- Ti2ZrN3 (P-3m1), under biaxial strain of -3% in the (0001) plane: PET-MAD-S 1.6 (machine-learned potential) atomic volume 10.1 A^3/atom
- L12 Pt3Y (Pm-3m): GGA-PBE atomic volume 17.5 A^3/atom [measured: volume = 16.93 Å³/atom (diffraction)]